Simulation summary

[r2SCAN] rock-salt RbCl in Fm-3m, at 1 GPa: volume = 34 Å^3/atom [experiment: RbCl (Fm-3m) at ambient pressure: volume 35.63 Å³/atom (diffraction)]
[r2SCAN] Ru3Cu2NiAl6 in Cmmm, [010] axis strained uniaxially by -3.6%: density of states N(E) averaged over approximately E_F ± 0.4 eV = 0.283 states/eV per atom, E_strain = 16.59 meV/atom, tension-positive uniaxial stress = -11.36 GPa
[r2SCAN+D3(BJ)] ordered Ga0.625Al0.375Se in P3m1, +1% equibiaxial strain in (0001): (0001) out-of-plane strain = -0.556 %
[PET-OMat-S (machine-learned potential)] Ni3Zn3GaAs in Amm2 (remark: without LO-TO splitting): maximum zone-center phonon frequency (no LO-TO splitting) = 244 1/cm